Calculated properties

According to PBEsol, titanium monosilicide (TiSi) (space group Pm3̄m) (at 1.5 GPa) has a volume of 14.4 Å³/atom.

At the vdW-DF-cx level, Cd₃Au (space group Pm3̄m) ((001) in-plane biaxial strain of -1.6%) shows a density of states within about 0.2 eV of the Fermi level of 0.279 states/eV per atom.

At the PBE level, TiNbN2 (space group P4/mmm) shows a volume of 10.4 Å³/atom.

According to PBEsol, NbZrTaS6 (space group P3m1) (remark: doubtful: it includes the strain energy of another functional's geometry) has a formation energy of -1.14 eV/atom.

According to PBEsol, NiPtFe (space group I4mm) has a net magnetic moment of 1.30 μB/atom.

At the LDA level, Cr₂YLaO₆ (space group P4/mmm) (remark: not the ground state) shows a largest spin moment on one atom of 2.789 μB.

At the LDA level, Si₂CGe (space group P3m1) (at 16 GPa) shows a density of states within about 0.4 eV of the Fermi level of 0.242 states/eV per atom.

According to HSE06@PBE, zinc metastannate (ZnSnO₃) (space group R32) ((0001)-plane biaxial strain: +2.4%, cell clamped out of plane) has a computed smallest direct gap of 2.561 eV. In experiments on unstrained ZnSnO3 (R-3), the band gap is 3.7 eV (powder, optical absorption).

According to PBE+D3(BJ), ZnCdNBr (space group R3m) has a volume of 16.7 Å³/atom.

At the PBEsol level, Pb₄SSe₃ (space group I4/mmm) shows a density of 8.243 g/cm³, a mean distance to the nearest neighbour of 3.000 Å, a lattice constant a of 6.046 Å and a lattice constant c of 24.20 Å.

According to MACE-MPA-0 (machine-learned potential), TiHfSi₄ (space group P2/c) has a formation energy of -0.49 eV/atom.

According to PBE, LaRu2Ge2 (space group I4/mmm) (on the lattice of LaMn2Ge2) has a density of states within about 0.2 eV of the Fermi level of 0.708 states/eV per atom.